TaNbPdS6 (Cm) by SevenNet-l3i5 (machine-learned potential) (remark: doubtful: it includes the strain energy of another functional's geometry) → formation energy per atom -0.8 eV/atom
Mn4HgO5 (I4/m), ferromagnetic order by DFT-PBEsol → net magnetic moment μ 1.9 μ_B/atom
NaHg2GaS4 (I-42m), under biaxial strain of +1.5% in the (001) plane by MACE-MPA-0+D3(BJ) (machine-learned potential) → volume 24 A^3/atom
Cu4TiPbS4Se2 (Cm) by PET-MAD-S 1.6 (machine-learned potential) (remark: without LO-TO splitting) → ω_max(Γ) 396 cm-1
Ni5Bi3In4 (P3m1) by PET-OMat-S (machine-learned potential) (remark: without LO-TO splitting) → ω_max(Γ) 238 cm-1
BaCa2Al2Ga2 (R-3m) by vdW-DF → volume 29 A^3/atom
Mn3P (Cmcm), -2.4% [010] uniaxial strain by MS-B86bl → calculated energy band gap 0.0 eV [experimental value: unstrained Mn3P (I-4): band gap 0 eV (a metal, no gap)]
Co3Sn2S2 (R-3m) by DFT (LDA) → volume 15 A^3/atom [experimental value: volume 15.54 Å³/atom (diffraction)]
K2TiN2 (P-3m1) by r²SCAN+SOC → volume 18 A^3/atom
Mg2HfZrRh2Ga2 (P-4m2), P-4m2 ordering, 33% unlike pairs by DFT-r2SCAN → a-axis length 4.684 angstrom, c-axis length 6.442 angstrom, crystal density 7.795 g cm⁻³, mean distance to the closest neighbouring atom 2.747 angstrom
Ti4Pd4Cu4Ga2AlIn (I-42m), using the Zr4Pd4Cu4Ga2AlIn cell parameters by DFT-r2SCAN → DOS near EF (about ±0.4 eV) 0.511 states/eV per atom
tetragonal CaTiO3 perovskite, -1.5% [110] uniaxial strain by SOGGA11 (remark: doubtful) → electron effective mass 0.85 m_0
CsNa2Sb (R3m) by DFT-r2SCAN → volume 43 A^3/atom
CoNiInSb (Pmma), under biaxial strain of -1.5% in the (100) plane by MACE-MPA-0 (machine-learned potential) → volume 17 A^3/atom
CdSc2HfO6 (P-6m2) by mBEEF → volume 14 A^3/atom
Mn3CoGa4 (P4/mmm) by r²SCAN-L → net magnetic moment μ 0.9 μ_B/atom
NbVN (P4/nmm) by DFT-r2SCAN → elastic constant C44 124.5 GPa, Poisson's ratio (Hill) 0.266, polycrystalline longitudinal elastic wave velocity vl 8.030 km/s, speed of sound (shear waves, polycrystal) 4.537 km/s, Debye temperature from elastic constants 662.9 K
CdOsBr6 (R-3) by DFT-PBEsol → calculated energy band gap 0.0 eV
FePt4Ni2Pd (Pm) by SevenNet-0 (machine-learned potential) → Hill-averaged shear modulus GH 59.37 GPa, Hill Young's modulus EH 163.9 GPa, Poisson's ratio (Hill) 0.381, polycrystalline longitudinal elastic wave velocity vl 4.405 km/s, speed of sound (shear waves, polycrystal) 1.934 km/s, Debye temperature from elastic constants 270.6 K
KClF6 (R-3m), +1.6% equibiaxial strain in (11-20), other strain components zero by BLYP+D3 (remark: doubtful) → hole eff. mass (directional harmonic avg.) 4.133 m_0
MnCo3 (P6_3/mmc), under biaxial strain of +2% in the (0001) plane by DFT-r2SCAN (remark: doubtful) → volume 12 A^3/atom
SrCuSi2 (Cmcm) by DFT-HSE06 → DOS near EF (about ±0.2 eV) 0.253 states/eV per atom
PbCd2ZnSe4 (Cm) by DFT-PBEsol → formation energy per atom -0.5 eV/atom
Ni4Au3In3 (P2/m) by DFT-r2SCAN → volume 17 A^3/atom
TiMoNiRu5 (Pmm2) by PET-OMat-S (machine-learned potential) → formation energy per atom -0.1 eV/atom
ordered In0.5Sc0.5N (Pmc2_1) by TPSS → calculated smallest direct gap 2.057 eV
corundum-type In2O3 (R-3c) by r²SCAN+D4 → calculated energy band gap 1.8 eV [experimental value: optical gap 3.7 eV (corundum (α))]
BaSrCa4P2As2 (I4mm) by DFT-PBEsol → formation energy per atom -1.0 eV/atom
TiRu6Al5 (Cmmm) by optPBE-vdW → volume 14 A^3/atom
Cu2NiSn (R3m), at 10 GPa by DFT-r2SCAN → a-axis length 4.159 angstrom, c-axis length 20.39 angstrom, crystal density 9.930 g cm⁻³, mean distance to the closest neighbouring atom 2.515 angstrom, distance from tin to the closest atom in its first coordination shell 2.504 angstrom, maximum distance from Sn to its first-shell neighbors 2.999 angstrom
Ba2ZrS2Te2 (I4/mmm), ε = +3% along [001], all other strain components zero by DFT-HSE06 → calculated energy band gap 0.7 eV
SeS (P1), under biaxial strain of +1% in the (001) plane by DFT (LDA) → electron effective mass 0.78 m_0